Calculated properties

At the GGA-PBEsol level, the (010) surface of Ta2VW3 (space group Cmmm) (9.0 Å film) shows a DOS within ~0.2 eV of E_F of 0.782 states/eV per atom. According to GGA-PBEsol, a neutral silver-on-carbon antisite (Ag(C)) in KMo2AgC2 (space group P-6m2) (24 atoms/cell) has a DOS within ~0.4 eV of E_F of 0.550 states/eV per atom. At the rev-vdW-DF2 level, a neutral niobium vacancy defect (v(Nb)) in NbWSe3Te (space group P3m1) (24 atoms/cell) shows an average outward movement of the atoms coordinating the defect site of 0.041 angstrom and a maximum host-atom displacement of 0.085 angstrom. According to SevenNet-l3i5 (machine-learned potential), Y4Hf3ZrO14 (space group R-3m) has a speed of sound (shear waves, polycrystal) of 3.636 km s⁻¹ and an elastic Debye temperature θ_D of 508.3 K. At the GGA-PBE level, a (100)-oriented HfCoNiSi2 surface (space group I-4m2) (5.5 Å thick layer) shows a DOS within ~0.2 eV of E_F of 0.992 states/eV per atom. According to PW91, a 2D form of HfZr2S6 has a CBM depth below vacuum of 5.22 eV. At the r²SCAN level, Nb substituting for W in HfZrW4 (space group F-43m) (1 in 16) shows a DOS within ~0.4 eV of E_F of 0.473 states/eV per atom. At the PW91 level, a (110)-oriented CsCl-type iron rhodium surface (4.2 Å thick layer) shows a DOS within ~0.2 eV of E_F of 0.836 states/eV per atom, a DOS spin polarization near E_F of -44.10 % and a maximum site-projected spin moment of 3.227 μB. At the AM05 level, Ni2GaBi (space group Pmn21) (remark: doubtful: the k-mesh, or the interpolation on it, may be too coarse) shows a DOS within ~0.2 eV of E_F of 0.590 states/eV per atom. At the GGA-PBE level, the (100) surface of HfO2 (space group P42/nmc) (8.9 Å film) (remark: doubtful: it includes the strain energy of another functional's geometry) shows a surface energy of 1.40 J/m². According to LDA, a (11-20)-oriented Cd3S2Se surface (space group P3m1) (6.4 Å thick layer) (remark: doubtful: it includes the strain energy of another functional's geometry) has a surface energy of 0.49 J/m². According to GGA-PBE, a (010)-oriented WMo surface (space group Cmmm) (6.7 Å thick layer) has a DOS within ~0.2 eV of E_F of 0.965 states/eV per atom. At the LDA level, a (110)-oriented L10 NiCu surface (13.8 Å thick layer) shows an average nearest-neighbour interatomic distance of 2.415 angstrom, a z_max − z_min of the slab's atomic positions of 12.05 angstrom and a shortest interatomic contact of 2.375 angstrom. According to PBE0@PBE, a (11-20)-oriented Cd2PI surface (space group P3m1) (10.9 Å thick layer) has a CBM depth below vacuum of 3.37 eV. When SiO2 (P3221) is measured, the volume is 12.57 Å³/atom (diffraction). At the PET-OMat-S (machine-learned potential) level, alpha-quartz silicon dioxide shows a mean atomic volume of 13.3 Å³/atom. At the GGA-PBE level, Ba4Sn2TiRuO12 (space group I4/mmm) (remark: doubtful) shows a DOS within ~0.4 eV of E_F of 0.172 states/eV per atom and a DOS spin polarization near E_F of -74.95 %. As measured, bulk Sb2Te3 (phase not stated) has a band gap of 0.3 eV (thermal gap, slowly crystallized samples; zero gap also reported). According to PBE+D3, a sheet of Sb2Te3 (space group Pnma) (1 layer) has a calculated bandgap energy of 0.76 eV. At the GGA-PBEsol level, a neutral silicon-on-carbon antisite (Si(C)) in Si2CGe (space group R3m) (28 atoms/cell) shows an average outward movement of the atoms coordinating the defect site of 0.322 angstrom and a maximum host-atom displacement of 0.405 angstrom. According to GGA-PBE, the (010) surface of InSb (space group Pmmn) (9.0 Å film) (remark: doubtful) has a DOS within ~0.2 eV of E_F of 0.439 states/eV per atom. According to GGA-PBEsol, a neutral oxygen vacancy defect (v(O)) (site 3 of 4) in La2ReO5 (space group P4/n) (32-site supercell, all Δμ = 0 relative to the elemental phases) has a formation enthalpy of 4.91 eV. At the GGA-PBEsol level, a niobium-for-tantalum substitution (Nb(Ta)) in a sheet of TaWS4 (1-in-6 replacement) shows a substitutional energy of -0.03 eV. At the MACE-MPA-0 (machine-learned potential) level, the (11-20) surface of GaAlAsSb (space group R3m) (6.2 Å film) shows a surface energy of 0.49 J/m². According to HSE06@PBE, a (010)-oriented Ga3PAs2 surface (space group Imm2) (6.0 Å thick layer) has a calculated direct band gap of 1.544 eV. When VTe2 (P-3m1) is measured, the work function is 4.7 eV (film, 1 layer, (001) face, 300 K, synchrotron photoemission). At the LDA level, a 2D form of 1T-vanadium(IV) telluride (space group P-3m1) (2 layers thick) (remark: doubtful) shows a work function of 4.91 eV.